Simulation summary

Q: What does PET-OMat-S (machine-learned potential) give for Ru2RhAl4 (R-3m, no. 166)?
A: The volume is 15.0 Å³/atom.

Measurements on SrZrO3 (Pnma) at ambient pressure find a volume of 13.79 Å³/atom (diffraction).
Q: What does DFT (PBEsol) give for tetragonal strontium zirconate (under 6 GPa)?
A: The volume is 13.2 Å³/atom.

Q: What does DFT (PBEsol) give for In2AlSb3 (I4/mmm) (+1.5% uniaxial strain along [110])?
A: The volume is 26.2 Å³/atom.

Q: What does r2SCAN+D3(BJ) give for Ga8Te5Se3 (Pm) (Pm order with 47% unlike pairs)?
A: The volume is 28.3 Å³/atom.

Task: estimate the PET-OMat-S (machine-learned potential) result for SrY3Mg4 (P4/mmm, no. 123).
Answer: volume 29.3 Å³/atom

Task: estimate the hybrid DFT (HSE06) result for VNi3Se4 (P-42m) (-1% biaxial strain in the (001) plane).
Answer: volume 18.6 Å³/atom

Task: estimate the PET-OMAD-S+D3(BJ) (machine-learned potential) result for In4PAs3 (Amm2, no. 38).
Answer: volume 26.7 Å³/atom

Task: estimate the DFT (PBEsol) result for Co2RhNi2Al5 (P4mm, no. 99).
Answer: volume 11.9 Å³/atom

Q: What does DFT (r2SCAN) give for Ir2Rh3Ag (P3m1, no. 156) (under uniaxial strain of +0.75% in the [0001] direction)?
A: The volume is 14.6 Å³/atom.

Task: estimate the DFT (r2SCAN) result for PdPtNi4B2 (Amm2, no. 38) (+0.8% isotropic strain within the (001) plane).
Answer: volume 10.4 Å³/atom

Q: What does DFT (r2SCAN) give for Ti3V3C4 (P3m1, no. 156)?
A: The volume is 11.4 Å³/atom.

Task: estimate the Stillinger-Weber (force field) result for Zn3HgSe4 (Pmm2, no. 25) (ordered, space group Pmm2).
Answer: volume 24.0 Å³/atom

Task: estimate the CHGNet 0.3.0 (machine-learned potential) result for ytterbium(II) iodide (YbI2) (Pnma, no. 62).
Answer: volume 39.5 Å³/atom

Q: What does PET-OMat-S (machine-learned potential) give for Ag2Te2S (C2/m, no. 12) (under uniaxial strain of -3% in the [010] direction)?
A: The volume is 27.7 Å³/atom.

Task: estimate the DFT (PBEsol) result for Sr2LiAuO4 (P4/mmm, no. 123).
Answer: volume 13.7 Å³/atom

Task: estimate the rev-vdW-DF2 result for Ge3SiC6 (R3m, no. 160).
Answer: volume 10.9 Å³/atom